Relaxed structures from a DFT study of Ir on Si's site in HfSiO4 (I41/amd)

They can include metastable forms and reference structures, such as a clean host or a free molecule. Learned potentials proposed many of the starting structures, and made any amorphous part.

A periodic cell (Hf16IrO64Si15, charge -1, net moment 2 μB), relaxed in HSE06:
96
Lattice="6.5812 -6.5812 5.9708 6.5812 6.5812 5.9708 -6.5812 -6.5812 5.9708" pbc="T T T"
O -1.184 -1.578 2.618
O 1.23 -1.619 2.681
Si -0.003 -1.621 3.731
Hf 3.275 1.619 3.786
O 3.351 -0.454 4.139
O 3.309 -2.875 4.171
O -0.009 -2.864 4.783
O -0.111 -0.466 4.865
Hf 0.001 -4.937 5.225
Si 3.29 -1.647 5.224
O 4.471 -5.046 5.586
O -4.471 -4.827 5.585
O -2.073 -4.927 5.666
O 2.073 -4.946 5.667
O 4.523 1.638 5.658
O 2.103 1.674 5.759
O 2.062 -1.628 6.277
O 4.482 -1.586 6.31
Si -3.315 -4.933 6.719
Si 3.316 -4.94 6.719
Hf -0.02 -1.662 6.701
Hf 6.555 -1.662 6.664
Hf 6.607 4.952 6.664
O 6.904 -6.199 6.814
O 6.258 -3.673 6.814
Si 3.339 1.656 6.768
O 0.003 -6.142 7.119
O -0.003 -3.731 7.118
O 6.574 0.43 7.144
O 6.59 2.86 7.144
O -3.316 -6.166 7.768
O 3.359 -6.121 7.832
O -3.358 -3.752 7.832
O 3.317 -3.706 7.768
O 3.332 0.44 7.836
O 3.364 2.881 7.824
Hf -3.288 -8.229 8.211
Hf 3.318 -8.2 8.209
Si 0 -4.936 8.206
Ir 6.582 -4.935 8.21
Hf 3.289 -1.644 8.209
Si 6.581 1.645 8.215
O -1.204 -8.186 8.584
O 1.236 -8.153 8.597
O -1.235 -1.719 8.596
O 1.205 -1.688 8.584
O 7.766 -1.713 8.588
O 5.352 -1.673 8.652
O -1.214 -4.944 9.276
O 1.215 -4.928 9.277
O 5.376 1.648 9.302
O 7.787 1.641 9.302
O 7.844 -5.262 9.606
O 5.319 -4.613 9.607
Si 0.012 -8.179 9.653
Si -0.011 -1.694 9.653
Si 6.585 -1.671 9.701
Hf 9.856 1.624 9.721
Hf 3.307 1.666 9.719
Hf 3.308 -4.91 9.755
O 3.321 -9.406 10.097
O 3.304 -6.994 10.139
O 9.86 -2.879 10.139
O 3.231 -2.837 10.11
O 9.842 -0.466 10.097
O 3.273 -0.417 10.142
O 0.029 -9.415 10.661
O -0.028 -0.458 10.661
O -0.006 -6.995 10.763
O 0.007 -2.878 10.763
O 6.692 -2.826 10.835
O 6.59 -0.428 10.754
Hf 0 -11.518 11.113
Si 3.283 -8.219 11.196
Hf 0 -4.936 11.195
Si 9.88 -1.654 11.195
Si 3.292 -1.644 11.196
Hf 6.582 -4.937 11.279
O 2.059 -4.93 11.628
O 4.479 -4.965 11.73
O 4.52 -1.664 12.249
O 4.47 -8.257 12.295
O 2.058 -8.239 12.252
O 2.1 -1.705 12.281
O 8.693 -1.615 12.294
O 11.106 -1.634 12.252
Si 3.243 -4.948 12.738
Hf 6.603 -1.63 12.671
O 6.577 -6.168 13.136
O 6.586 -3.705 13.136
O 3.217 -6.172 13.795
O 3.249 -3.732 13.807
Hf 3.264 -8.255 14.182
Si 6.582 -4.936 14.181
O 5.35 -4.941 15.226
O 7.812 -4.932 15.226

A periodic cell (Hf16IrO64Si15, charge +1, net moment 2 μB), relaxed in HSE06 with forces of up to 0.19 eV/Å left:
96
Lattice="6.5812 -6.5812 5.9708 6.5812 6.5812 5.9708 -6.5812 -6.5812 5.9708" pbc="T T T"
O -1.2 -1.586 2.64
O 1.2 -1.585 2.641
Si 0 -1.622 3.735
Hf 3.363 1.644 3.767
O 3.286 -2.848 4.143
O 3.298 -0.423 4.157
O 0.001 -2.855 4.79
O 0 -0.433 4.843
Hf 0 -4.936 5.224
Si 3.294 -1.643 5.225
O -4.504 -4.936 5.608
O 4.504 -4.937 5.607
O -2.082 -4.936 5.66
O 2.082 -4.937 5.659
O 2.102 1.646 5.712
O 4.527 1.645 5.652
O 2.088 -1.651 6.307
O 4.514 -1.639 6.293
Si -3.314 -4.936 6.715
Si 3.315 -4.937 6.714
Hf 0 -1.667 6.705
Hf 6.582 -1.573 6.681
Hf 6.583 4.864 6.682
Si 3.327 1.645 6.752
O 6.582 -6.157 6.877
O 6.579 -3.713 6.876
O 0.001 -6.144 7.115
O 0.001 -3.729 7.116
O 6.581 0.442 7.146
O 6.582 2.849 7.147
O -3.349 -6.137 7.809
O 3.35 -6.136 7.809
O -3.351 -3.737 7.81
O 3.351 -3.737 7.809
O 3.338 0.427 7.816
O 3.339 2.862 7.816
Hf -3.295 -8.223 8.209
Hf 3.295 -8.223 8.212
Si 0 -4.936 8.189
Ir 6.582 -4.935 8.21
Hf 3.295 -1.65 8.211
Si 6.582 1.645 8.232
O -1.218 -8.179 8.604
O 1.218 -8.179 8.604
O -1.217 -1.694 8.605
O 1.218 -1.694 8.604
O 5.382 -1.705 8.611
O 7.781 -1.705 8.611
O -1.203 -4.936 9.274
O 1.203 -4.936 9.274
O 5.374 1.645 9.304
O 7.789 1.644 9.305
O 5.36 -4.939 9.543
O 7.804 -4.942 9.544
Si 0 -8.191 9.668
Hf 3.219 -4.937 9.741
Si 0 -1.681 9.669
Si 6.581 -1.67 9.706
Hf 3.313 1.645 9.716
Hf 9.85 1.645 9.713
O 3.296 -9.43 10.114
O 3.285 -7.003 10.128
O 3.285 -2.869 10.127
O 9.878 -2.869 10.127
O 3.296 -0.443 10.114
O 9.868 -0.443 10.114
O 0 -9.415 10.707
O 0 -0.457 10.709
O 0 -6.99 10.767
O 0 -2.882 10.768
O 6.582 -2.861 10.812
O 6.582 -0.438 10.761
Hf 0.001 -11.517 11.037
Si 3.288 -8.224 11.195
Hf 0.001 -4.936 11.196
Si 3.288 -1.649 11.195
Si 9.875 -1.649 11.196
Hf 6.581 -4.938 11.354
O 2.055 -4.936 11.624
O 4.48 -4.936 11.683
O 2.067 -8.221 12.262
O 4.494 -8.232 12.277
O 2.068 -1.652 12.263
O 11.095 -1.652 12.264
O 4.494 -1.642 12.277
O 8.67 -1.641 12.278
Si 3.255 -4.936 12.723
Hf 6.581 -1.625 12.676
O 6.582 -6.165 13.139
O 6.582 -3.707 13.138
O 3.243 -6.155 13.787
O 3.243 -3.718 13.787
Hf 3.286 -8.231 14.179
Si 6.582 -4.936 14.181
O 5.353 -4.936 15.224
O 7.811 -4.936 15.223

A periodic cell (Hf16IrO64Si15, charge +2, net moment 3 μB), relaxed in HSE06 with forces of up to 0.35 eV/Å left:
96
Lattice="6.5812 -6.5812 5.9708 6.5812 6.5812 5.9708 -6.5812 -6.5812 5.9708" pbc="T T T"
O -1.2 -1.593 2.666
O 1.201 -1.594 2.667
O 1.248 1.166 3.482
Si 0 -1.68 3.756
Hf 3.376 1.633 3.76
O 3.269 -2.857 4.147
O 3.308 -0.431 4.166
O 0 -2.926 4.789
O 0 -0.539 4.925
Hf 0 -4.965 5.218
Si 3.283 -1.652 5.231
O -4.521 -4.929 5.636
O 4.522 -4.93 5.635
O 4.51 1.67 5.649
O -2.08 -4.936 5.663
O 2.082 -4.936 5.661
O 2.08 1.667 5.668
O 2.082 -1.678 6.328
O 4.508 -1.627 6.282
Hf 6.582 -1.452 6.646
Si -3.311 -4.943 6.723
Si 3.312 -4.943 6.722
Si 3.299 1.659 6.737
Hf 6.583 4.949 6.738
Hf 0 -1.693 6.764
O 6.58 -3.551 7.001
O 0.001 -6.128 7.137
O 6.582 -5.988 7.09
O 0.001 -3.732 7.117
O 6.582 0.539 7.1
O 6.581 2.922 7.182
O -3.269 -6.154 7.801
O 3.269 -6.153 7.801
O -3.407 -3.75 7.832
O 3.407 -3.751 7.831
O 3.282 0.442 7.803
O 3.33 2.864 7.814
Hf -3.302 -8.228 8.223
Hf 3.303 -8.228 8.225
Si 0 -4.912 8.209
Hf 3.291 -1.632 8.207
Si 6.582 1.689 8.236
Ir 6.583 -4.684 8.373
O 5.365 -1.533 8.542
O 7.798 -1.534 8.542
O -1.214 -8.175 8.635
O 1.214 -8.175 8.635
O 1.213 -1.653 8.65
O -1.212 -1.653 8.65
O -1.201 -4.89 9.289
O 1.202 -4.89 9.289
O 5.379 1.6 9.316
O 7.784 1.6 9.316
O 5.334 -5.415 9.452
Si 6.581 -1.714 9.58
Si 0 -8.16 9.705
Hf 3.205 -4.948 9.734
Si 0.001 -1.606 9.724
Hf 3.301 1.644 9.713
Hf 9.862 1.645 9.71
O 6.581 -3.307 10.022
O 3.314 -9.438 10.118
O 3.274 -7.011 10.137
O 3.328 -2.865 10.12
O 9.836 -2.864 10.12
O 3.297 -0.435 10.13
O 9.866 -0.435 10.13
O 0 -9.371 10.751
O 0 -6.926 10.754
O 0 -2.808 10.818
O 6.582 -0.705 10.836
O 0 -0.385 10.793
Hf 0.001 -11.452 11.094
Si 3.299 -8.233 11.202
Hf 0.001 -4.856 11.214
Si 3.308 -1.651 11.204
Si 9.856 -1.651 11.205
Hf 6.581 -5.104 11.328
O 2.071 -4.911 11.62
O 4.502 -4.915 11.639
O 4.5 -8.259 12.298
O 2.073 -8.209 12.252
O 4.528 -1.703 12.278
O 8.635 -1.703 12.279
O 2.085 -1.625 12.281
O 11.078 -1.625 12.282
Si 3.283 -4.923 12.708
Hf 6.581 -1.577 12.798
O 6.582 -3.7 13.021
O 6.582 -6.147 13.166
O 3.3 -6.14 13.774
O 3.252 -3.716 13.784
Hf 3.29 -8.214 14.175
Si 6.582 -4.872 14.167
O 5.368 -4.86 15.233
O 7.796 -4.859 15.232

A periodic cell (Hf16IrO64Si15, charge +3), relaxed in DD-RSH-CAM with forces of up to 0.16 eV/Å left:
96
Lattice="6.5812 -6.5812 5.9708 6.5812 6.5812 5.9708 -6.5812 -6.5812 5.9708" pbc="T T T"
O -1.193 -1.564 2.655
O 1.194 -1.567 2.656
O 1.446 1.334 3.173
Si 0 -1.63 3.742
Hf 3.479 1.657 3.761
O 3.265 -2.834 4.151
O 3.299 -0.414 4.162
O 0 -2.845 4.799
O 0 -0.411 4.827
Hf 0.001 -4.904 5.2
Si 3.279 -1.63 5.228
O -2.071 -4.92 5.635
O 2.072 -4.918 5.634
O 2.076 1.653 5.65
O -4.504 -4.936 5.671
O 4.506 -4.939 5.673
O 4.508 1.668 5.666
O 2.07 -1.629 6.309
O 4.491 -1.623 6.29
Si -3.268 -4.937 6.72
Si 3.268 -4.938 6.72
Hf 6.581 -1.49 6.68
Si 3.285 1.657 6.736
Hf 6.582 4.897 6.722
Hf 0 -1.675 6.766
O 0.002 -6.101 7.116
O 6.587 -6.013 7.097
O 0.001 -3.716 7.115
O 6.579 -3.674 7.058
O 6.583 0.506 7.125
O 6.581 2.885 7.181
O -3.184 -6.151 7.781
O 3.179 -6.151 7.781
O -3.298 -3.742 7.815
O 3.298 -3.742 7.814
O 3.277 0.452 7.805
O 3.308 2.855 7.812
Hf -3.288 -8.227 8.22
Hf 3.288 -8.226 8.221
Si 0.001 -4.9 8.187
Hf 3.28 -1.629 8.208
Si 6.582 1.665 8.238
Ir 6.582 -4.805 8.42
O -1.2 -1.652 8.649
O 1.2 -1.652 8.649
O 5.373 -1.634 8.55
O 7.789 -1.639 8.55
O -1.199 -8.183 8.667
O 1.2 -8.184 8.667
O 5.132 -5.251 9.13
O -1.163 -4.898 9.294
O 1.163 -4.896 9.295
O 5.39 1.613 9.316
O 7.773 1.614 9.316
Si 6.58 -1.809 9.588
Si 0 -8.181 9.744
Hf 3.104 -4.924 9.732
Si 0 -1.622 9.727
Hf 9.856 1.65 9.719
Hf 3.308 1.65 9.719
O 6.577 -3.422 10.028
O 3.318 -9.415 10.121
O 3.283 -6.994 10.133
O 3.31 -2.858 10.132
O 9.855 -2.859 10.132
O 3.313 -0.442 10.134
O 9.848 -0.442 10.133
O 0 -9.38 10.813
O 0.001 -6.951 10.784
O 0 -2.827 10.813
O 6.582 -0.818 10.837
O 0.001 -0.413 10.803
Hf 0.001 -11.48 11.106
Si 3.303 -8.211 11.199
Hf 0.001 -4.884 11.236
Si 3.314 -1.647 11.212
Si 9.849 -1.648 11.212
Hf 6.583 -5.056 11.453
O 2.075 -4.912 11.637
O 4.508 -4.929 11.618
O 2.091 -8.204 12.261
O 4.511 -8.21 12.28
O 4.525 -1.712 12.29
O 8.639 -1.713 12.29
O 2.095 -1.626 12.284
O 11.068 -1.624 12.285
Si 3.299 -4.924 12.706
Hf 6.582 -1.551 12.823
O 6.582 -3.707 13.083
O 6.582 -6.13 13.21
O 3.306 -6.13 13.775
O 3.277 -3.727 13.782
Hf 3.301 -8.211 14.179
Si 6.582 -4.871 14.226
O 5.372 -4.865 15.272
O 7.791 -4.865 15.271

A periodic cell (Hf16IrO64Si15, charge +3), relaxed in DD-RSH-CAM with forces of up to 0.14 eV/Å left:
96
Lattice="6.5812 -6.5812 5.9708 6.5812 6.5812 5.9708 -6.5812 -6.5812 5.9708" pbc="T T T"
O -1.194 -1.57 2.665
O 1.195 -1.571 2.665
O 1.377 1.208 3.238
Si 0 -1.642 3.749
Hf 3.472 1.659 3.756
O 3.265 -2.831 4.147
O 3.3 -0.41 4.163
O 0 -2.858 4.807
O 0 -0.443 4.857
Hf 0 -4.911 5.204
Si 3.281 -1.628 5.227
O -2.073 -4.925 5.649
O 2.074 -4.925 5.648
O 2.074 1.657 5.637
O -4.502 -4.915 5.655
O 4.504 -4.915 5.656
O 4.505 1.674 5.66
O 2.076 -1.637 6.311
O 4.494 -1.618 6.288
Si -3.283 -4.931 6.718
Si 3.284 -4.931 6.718
Hf 6.582 -1.47 6.675
Si 3.284 1.661 6.73
Hf 6.582 4.929 6.722
Hf 0 -1.683 6.762
O 0.001 -6.106 7.12
O 6.583 -6.034 7.05
O 0 -3.722 7.115
O 6.582 -3.65 7.084
O 6.582 0.52 7.127
O 6.581 2.897 7.178
O -3.229 -6.138 7.793
O 3.229 -6.138 7.793
O -3.338 -3.744 7.824
O 3.337 -3.744 7.823
O 3.274 0.456 7.798
O 3.3 2.859 7.805
Hf -3.293 -8.226 8.221
Hf 3.294 -8.226 8.221
Si 0 -4.904 8.189
Hf 3.284 -1.622 8.205
Si 6.582 1.683 8.239
Ir 6.582 -4.796 8.395
O 5.374 -1.619 8.548
O 7.789 -1.621 8.548
O -1.202 -1.662 8.643
O 1.203 -1.662 8.643
O -1.201 -8.181 8.667
O 1.201 -8.181 8.667
O 5.203 -5.374 9.204
O -1.168 -4.895 9.291
O 1.169 -4.894 9.291
O 5.389 1.624 9.318
O 7.775 1.624 9.318
Si 6.581 -1.803 9.585
Si 0 -8.18 9.746
Hf 3.111 -4.922 9.727
Si 0 -1.627 9.718
Hf 3.305 1.655 9.719
Hf 9.859 1.655 9.719
O 6.58 -3.418 10.014
O 3.317 -9.412 10.118
O 3.282 -6.991 10.134
O 3.32 -2.857 10.132
O 9.843 -2.857 10.132
O 3.311 -0.438 10.131
O 9.853 -0.438 10.131
O 0 -9.376 10.816
O 0 -6.944 10.784
O 0 -2.822 10.809
O 6.582 -0.817 10.837
O 0 -0.412 10.78
Hf 0.001 -11.491 11.111
Si 3.301 -8.209 11.198
Hf 0.001 -4.872 11.241
Si 3.314 -1.643 11.21
Si 9.849 -1.644 11.21
Hf 6.582 -5.071 11.447
O 2.077 -4.907 11.631
O 4.508 -4.924 11.607
O 2.088 -8.199 12.259
O 4.505 -8.219 12.282
O 4.522 -1.699 12.294
O 8.641 -1.699 12.294
O 2.096 -1.625 12.282
O 11.067 -1.625 12.282
Si 3.299 -4.92 12.701
Hf 6.582 -1.555 12.825
O 6.582 -3.712 13.075
O 6.582 -6.132 13.206
O 3.308 -6.125 13.769
O 3.283 -3.723 13.776
Hf 3.298 -8.203 14.176
Si 6.582 -4.873 14.224
O 5.372 -4.867 15.268
O 7.792 -4.867 15.267

A periodic cell (Hf16IrO64Si15, charge +2, net moment 1 μB), relaxed in DD-RSH-CAM with forces of up to 0.11 eV/Å left:
96
Lattice="6.5812 -6.5812 5.9708 6.5812 6.5812 5.9708 -6.5812 -6.5812 5.9708" pbc="T T T"
O -1.195 -1.597 2.661
O 1.196 -1.598 2.661
O 1.379 1.295 3.331
Si 0 -1.652 3.745
Hf 3.42 1.644 3.763
O 3.27 -2.843 4.151
O 3.309 -0.43 4.163
O 0 -2.873 4.799
O 0 -0.471 4.865
Hf 0 -4.928 5.207
Si 3.282 -1.642 5.229
O -2.073 -4.925 5.645
O 2.074 -4.925 5.644
O -4.497 -4.942 5.651
O 4.499 -4.943 5.652
O 2.081 1.645 5.676
O 4.506 1.665 5.662
O 2.079 -1.648 6.315
O 4.494 -1.626 6.287
Si -3.28 -4.945 6.721
Si 3.28 -4.945 6.721
Hf 6.581 -1.496 6.665
Si 3.294 1.654 6.742
Hf 6.582 4.933 6.732
Hf 0 -1.675 6.757
O 6.582 -3.63 7.001
O 0.001 -6.109 7.129
O 6.585 -5.995 7.1
O 0 -3.721 7.121
O 6.582 0.515 7.117
O 6.582 2.896 7.175
O -3.202 -6.155 7.782
O 3.199 -6.156 7.782
O -3.335 -3.749 7.814
O 3.334 -3.749 7.814
O 3.289 0.447 7.81
O 3.317 2.855 7.814
Hf -3.296 -8.224 8.222
Hf 3.297 -8.223 8.222
Si 0 -4.903 8.2
Hf 3.286 -1.635 8.208
Si 6.582 1.675 8.232
Ir 6.581 -4.703 8.424
O 5.372 -1.598 8.549
O 7.791 -1.6 8.55
O -1.2 -8.18 8.648
O 1.201 -8.181 8.648
O -1.201 -1.646 8.648
O 1.202 -1.646 8.648
O 5.199 -5.288 9.292
O -1.179 -4.894 9.293
O 1.179 -4.893 9.293
O 5.389 1.615 9.312
O 7.775 1.615 9.312
Si 6.581 -1.76 9.589
Si 0 -8.172 9.723
Hf 3.161 -4.937 9.733
Si 0 -1.615 9.725
Hf 3.301 1.647 9.718
Hf 9.863 1.647 9.718
O 3.312 -9.424 10.122
O 3.273 -7.011 10.134
O 6.579 -3.34 10.062
O 3.307 -2.858 10.128
O 9.856 -2.858 10.128
O 3.311 -0.444 10.133
O 9.852 -0.445 10.133
O 0 -9.374 10.777
O 0.001 -6.947 10.77
O 0 -2.816 10.812
O 6.582 -0.748 10.83
O 0.001 -0.406 10.798
Hf 0.001 -11.469 11.12
Si 3.3 -8.223 11.2
Hf 0 -4.873 11.226
Si 3.31 -1.651 11.209
Si 9.853 -1.651 11.208
Hf 6.584 -5.066 11.363
O 2.077 -4.915 11.633
O 4.503 -4.937 11.644
O 2.088 -8.207 12.258
O 4.502 -8.229 12.286
O 4.525 -1.711 12.279
O 8.638 -1.713 12.278
O 2.095 -1.624 12.284
O 11.068 -1.623 12.284
Si 3.291 -4.928 12.712
Hf 6.582 -1.564 12.806
O 6.582 -3.709 13.049
O 6.582 -6.129 13.173
O 3.294 -6.134 13.78
O 3.267 -3.727 13.784
Hf 3.295 -8.217 14.179
Si 6.582 -4.875 14.194
O 5.374 -4.869 15.25
O 7.79 -4.869 15.25

A periodic cell (Hf16IrO64Si15, charge +1), relaxed in DD-RSH-CAM:
96
Lattice="6.5812 -6.5812 5.9708 6.5812 6.5812 5.9708 -6.5812 -6.5812 5.9708" pbc="T T T"
O -1.196 -1.604 2.647
O 1.197 -1.603 2.648
Si 0 -1.633 3.735
Hf 3.371 1.645 3.764
O 3.288 -2.844 4.148
O 3.305 -0.433 4.155
O 0 -2.85 4.795
O 0 -0.438 4.826
Hf 0 -4.937 5.225
Si 3.295 -1.642 5.225
O -4.499 -4.937 5.625
O 4.499 -4.936 5.625
O -2.087 -4.936 5.654
O 2.087 -4.936 5.654
O 2.105 1.645 5.692
O 4.518 1.645 5.655
O 2.093 -1.648 6.302
O 4.504 -1.632 6.295
Si -3.303 -4.937 6.715
Si 3.303 -4.937 6.715
Hf 0 -1.663 6.707
Hf 6.582 -1.566 6.685
Si 3.315 1.645 6.744
Hf 6.582 4.857 6.686
O 6.581 -6.188 6.926
O 6.581 -3.683 6.926
O 0 -6.138 7.122
O 0.001 -3.735 7.121
O 6.582 0.452 7.144
O 6.582 2.839 7.145
O -3.331 -6.133 7.802
O 3.332 -6.133 7.802
O -3.333 -3.74 7.803
O 3.333 -3.74 7.802
O 3.322 0.438 7.811
O 3.322 2.851 7.811
Hf -3.292 -8.225 8.21
Hf 3.293 -8.225 8.21
Si 0 -4.936 8.19
Ir 6.582 -4.934 8.211
Hf 3.293 -1.648 8.21
Si 6.582 1.645 8.23
O -1.206 -8.196 8.609
O 1.207 -8.196 8.609
O -1.206 -1.677 8.609
O 1.207 -1.677 8.609
O 5.385 -1.687 8.618
O 7.778 -1.687 8.618
O -1.193 -4.936 9.275
O 1.194 -4.936 9.275
O 5.38 1.645 9.299
O 7.783 1.645 9.299
O 5.329 -4.939 9.493
O 7.835 -4.94 9.493
Si 0 -8.202 9.677
Hf 3.212 -4.937 9.735
Si 0 -1.67 9.677
Si 6.582 -1.659 9.705
Hf 3.308 1.645 9.713
Hf 9.855 1.645 9.713
O 3.293 -9.426 10.119
O 3.277 -7.014 10.126
O 3.277 -2.858 10.125
O 9.886 -2.858 10.125
O 3.293 -0.447 10.119
O 9.87 -0.447 10.119
O 0 -9.413 10.729
O 0 -0.459 10.729
O 0 -7 10.765
O 0 -2.872 10.765
O 6.582 -2.856 10.794
O 6.582 -0.443 10.767
Hf 0 -11.517 11.066
Si 3.287 -8.223 11.195
Hf 0 -4.936 11.196
Si 3.287 -1.65 11.195
Si 9.876 -1.65 11.195
Hf 6.582 -4.937 11.325
O 2.064 -4.936 11.626
O 4.477 -4.936 11.662
O 2.078 -8.213 12.265
O 4.489 -8.23 12.273
O 2.078 -1.66 12.266
O 11.085 -1.66 12.266
O 4.49 -1.644 12.272
O 8.674 -1.644 12.272
Si 3.267 -4.937 12.714
Hf 6.582 -1.629 12.678
O 6.582 -6.148 13.126
O 6.582 -3.725 13.125
O 3.26 -6.143 13.782
O 3.26 -3.73 13.782
Hf 3.289 -8.229 14.181
Si 6.582 -4.936 14.181
O 5.37 -4.936 15.237
O 7.793 -4.936 15.237

A periodic cell (Hf16IrO64Si15, net moment 1 μB), relaxed in DD-RSH-CAM:
96
Lattice="6.5812 -6.5812 5.9708 6.5812 6.5812 5.9708 -6.5812 -6.5812 5.9708" pbc="T T T"
O -1.196 -1.59 2.646
O 1.197 -1.589 2.646
Si 0 -1.626 3.732
Hf 3.319 1.645 3.781
O 3.284 -2.841 4.145
O 3.303 -0.433 4.16
O 0 -2.856 4.784
O 0 -0.464 4.855
Hf 0.001 -4.937 5.225
Si 3.294 -1.643 5.225
O -4.476 -4.936 5.599
O 4.476 -4.936 5.598
O -2.081 -4.936 5.665
O 2.081 -4.936 5.666
O 2.114 1.646 5.742
O 4.519 1.645 5.658
O 2.097 -1.653 6.304
O 4.503 -1.634 6.29
Si -3.31 -4.937 6.718
Si 3.31 -4.937 6.718
Hf 0.001 -1.666 6.703
Hf 6.581 -1.616 6.667
Hf 6.581 4.912 6.67
O 6.579 -6.162 6.839
O 6.58 -3.703 6.836
Si 3.334 1.645 6.763
O 0 -6.136 7.12
O 0 -3.738 7.12
O 6.582 0.444 7.145
O 6.582 2.85 7.147
O -3.344 -6.133 7.804
O 3.345 -6.134 7.803
O -3.347 -3.741 7.804
O 3.348 -3.741 7.804
O 3.345 0.432 7.823
O 3.346 2.857 7.824
Hf -3.299 -8.217 8.211
Hf 3.3 -8.218 8.209
Si 0.001 -4.937 8.198
Ir 6.583 -4.929 8.21
Hf 3.3 -1.655 8.21
Si 6.582 1.647 8.222
O -1.212 -8.172 8.596
O 1.212 -8.172 8.596
O -1.212 -1.7 8.597
O 1.213 -1.7 8.598
O 5.385 -1.699 8.616
O 7.778 -1.7 8.615
O -1.203 -4.936 9.274
O 1.204 -4.936 9.274
O 5.382 1.644 9.301
O 7.781 1.644 9.3
O 5.353 -4.947 9.583
O 7.812 -4.948 9.583
Si 0 -8.183 9.657
Si 0 -1.688 9.658
Si 6.582 -1.665 9.702
Hf 3.31 1.645 9.719
Hf 9.853 1.645 9.72
Hf 3.265 -4.937 9.75
O 3.298 -9.422 10.116
O 3.279 -7.015 10.13
O 3.28 -2.858 10.129
O 9.883 -2.859 10.13
O 3.297 -0.451 10.117
O 9.866 -0.451 10.117
O 0.001 -9.404 10.677
O 0.001 -0.468 10.68
O 0 -6.998 10.762
O 0.001 -2.873 10.763
O 6.581 -2.833 10.818
O 6.581 -0.438 10.756
Hf -0.001 -11.517 11.071
Si 3.288 -8.224 11.196
Hf 0 -4.934 11.195
Si 3.288 -1.649 11.196
Si 9.875 -1.649 11.195
Hf 6.582 -4.939 11.32
O 2.063 -4.936 11.628
O 4.468 -4.935 11.712
O 2.079 -8.216 12.261
O 4.485 -8.234 12.275
O 2.079 -1.657 12.262
O 11.084 -1.657 12.261
O 4.486 -1.64 12.274
O 8.677 -1.64 12.273
Si 3.248 -4.936 12.733
Hf 6.582 -1.627 12.671
O 6.582 -6.158 13.138
O 6.582 -3.714 13.138
O 3.237 -6.148 13.794
O 3.236 -3.725 13.795
Hf 3.282 -8.237 14.182
Si 6.582 -4.936 14.181
O 5.359 -4.936 15.223
O 7.804 -4.936 15.224

A periodic cell (Hf16IrO64Si15, charge -1), relaxed in DD-RSH-CAM with forces of up to 0.12 eV/Å left:
96
Lattice="6.5812 -6.5812 5.9708 6.5812 6.5812 5.9708 -6.5812 -6.5812 5.9708" pbc="T T T"
O -1.199 -1.585 2.649
O 1.199 -1.584 2.648
Si 0 -1.619 3.731
Hf 3.274 1.64 3.798
O 3.281 -2.84 4.146
O 3.306 -0.438 4.163
O 0 -2.863 4.775
O 0 -0.488 4.881
Hf 0 -4.939 5.225
Si 3.294 -1.645 5.225
O -4.462 -4.937 5.585
O 4.458 -4.936 5.58
O -2.08 -4.937 5.674
O 2.078 -4.937 5.674
O 4.524 1.645 5.662
O 2.122 1.651 5.784
O 2.099 -1.658 6.305
O 4.502 -1.635 6.287
Hf 6.58 -1.646 6.644
Si -3.318 -4.938 6.723
Si 3.319 -4.938 6.722
Hf 0.001 -1.671 6.702
Hf 6.58 4.974 6.663
O 6.569 -6.141 6.793
O 6.57 -3.691 6.757
Si 3.352 1.646 6.778
O 0 -6.135 7.116
O 0 -3.741 7.117
O 6.582 0.446 7.146
O 6.582 2.863 7.151
O -3.344 -6.137 7.804
O 3.346 -6.137 7.803
O -3.352 -3.74 7.807
O 3.354 -3.74 7.805
O 3.365 0.429 7.834
O 3.367 2.86 7.836
Hf -3.305 -8.213 8.21
Hf 3.305 -8.213 8.209
Si 0.002 -4.939 8.204
Ir 6.594 -4.874 8.212
Hf 3.306 -1.661 8.21
Si 6.581 1.653 8.217
O -1.215 -8.149 8.581
O 1.216 -8.149 8.581
O -1.215 -1.716 8.591
O 1.215 -1.716 8.591
O 5.383 -1.698 8.612
O 7.779 -1.7 8.611
O -1.207 -4.936 9.272
O 1.211 -4.936 9.271
O 5.384 1.644 9.304
O 7.778 1.644 9.304
Si 0.001 -8.162 9.638
O 5.361 -4.998 9.643
O 7.81 -4.998 9.649
Si 0.001 -1.701 9.649
Si 6.581 -1.673 9.694
Hf 3.311 1.644 9.724
Hf 9.851 1.644 9.723
Hf 3.316 -4.941 9.764
O 3.299 -9.422 10.118
O 3.276 -7.019 10.133
O 3.286 -2.859 10.131
O 9.878 -2.859 10.131
O 3.298 -0.455 10.117
O 9.864 -0.455 10.116
O 0.002 -9.394 10.626
O 0.002 -0.472 10.648
O 6.581 -0.439 10.748
O 0.001 -6.99 10.755
O 0.001 -2.872 10.762
O 6.581 -2.826 10.824
Hf -0.003 -11.517 11.079
Si 3.288 -8.227 11.196
Hf 0.002 -4.926 11.195
Si 3.288 -1.651 11.195
Si 9.875 -1.651 11.195
Hf 6.582 -4.952 11.312
O 2.061 -4.936 11.631
O 4.462 -4.931 11.751
O 2.08 -8.217 12.259
O 4.482 -8.239 12.277
O 2.08 -1.654 12.26
O 11.082 -1.656 12.259
O 4.485 -1.641 12.272
O 8.678 -1.641 12.271
Si 3.231 -4.935 12.746
Hf 6.582 -1.629 12.664
O 6.582 -6.167 13.149
O 6.581 -3.707 13.146
O 3.218 -6.152 13.803
O 3.216 -3.721 13.805
Hf 3.276 -8.242 14.182
Si 6.582 -4.935 14.181
O 5.351 -4.938 15.213
O 7.812 -4.937 15.214
